First-principles data

CdMnSeTe (space group R3m) by PET-OMat-S (machine-learned potential) (remark: not the ground state) => volume 31 Å³ per atom
HgBr<sub>2</sub>, sheet by GGA-PBEsol (remark: doubtful) => hole effective mass m<sub>h</sub>* harmonically averaged over directions 1.075 m_e
Mn<sub>2</sub>PdAu (space group Fm-3m) by PET-OMat-S (machine-learned potential) (remark: not the ground state) => single-crystal elastic constant C11 114.6 GPa, single-crystal elastic constant C12 119.3 GPa, single-crystal elastic constant C44 65.24 GPa
MgY2Te4 (space group P-6m2), +2% biaxial strain in the (0001) plane by HSE06@PBE => computed band gap 2.0 eV
PbWS2Se2 (space group P2/m), +1.6% uniaxial strain along [001], other dimensions held by rev-vdW-DF2 => nearest-neighbor distance averaged over all atoms 2.533 Å, minimum first-shell distance around W 2.423 Å, distance from tungsten to the furthest atom in its first coordination sphere 2.517 Å
Pb2In2O5 (space group Ima2) by SevenNet-0+D3(BJ) (machine-learned potential) => volume 16 Å³ per atom
ordered Ge<sub>0.75</sub>Si<sub>0.25</sub> (space group P-6m2), +2% uniaxial strain along [0001] by GGA-PBEsol => volume 22 Å³ per atom
AuAg<sub>2</sub>Cd (space group Fm-3m) by WC => DOS near E<sub>F</sub> (about ±0.2 eV) 0.277 states/eV per atom, average electron speed at the Fermi level 13.57 10⁵ m/s
PbO (space group P4/nmm), on the lattice of SnO by r²SCAN+rVV10 => computed direct band gap 2.089 eV; vs measured: unstrained PbO (P4/nmm): smallest direct gap 2.84 eV (300 K, optical absorption)
SrAl<sub>2</sub>TiO<sub>6</sub> (space group I-42m) by GGA-PBEsol => E<sub>form</sub> -2.9 eV atom⁻¹
Ag5FeF8 (space group R-3m) by PBE+U => largest on-site spin moment 4.410 μB
t-ZrO<sub>2</sub>, +3% biaxial strain in the (001) plane, other dimensions held by r²SCAN+SOC => E<sub>strained</sub> − E<sub>unstrained</sub> 35.90 meV per atom, average of the two in-plane principal stresses (tension taken as positive) 15.93 GPa